formula; space group; system; method; remark; formation energy per atom [eV atom⁻¹]; measured
Na2H4BO4Cl; P4/nmm; -; mBEEF; -; -1.74; -
PbI2; P3m1; -; r²SCAN; doubtful: it includes the strain energy of another functional's geometry; -0.92; PbI2 (P-3m1): formation enthalpy -41.77 kcal/mol (298 K)
SnCoTi₄; P4/mcc; -; HSE; doubtful: it includes the strain energy of another functional's geometry; -0.07; -
TiGeTe₄; Cmc2₁; free-standing 2D crystal, 1 layer thick; SevenNet-0+D3(BJ) (machine-learned potential); -; -0.31; -
Hf4CuGa; P4/mcc; -; HSE; doubtful: it includes the strain energy of another functional's geometry; -0.21; -
bixbyite indium oxide; -; -; HSE; doubtful: it includes the strain energy of another functional's geometry; -1.68; formation enthalpy -1.919 eV/atom (298 K, Kubaschewski thermochemical tables)
Zn₃Hg₂Se₄Te; Imm2; -; MACE-MPA-0 (machine-learned potential); -; -0.47; -
NiCuAl4; P-3m1; -; MS0; doubtful: it includes the strain energy of another functional's geometry; -0.22; -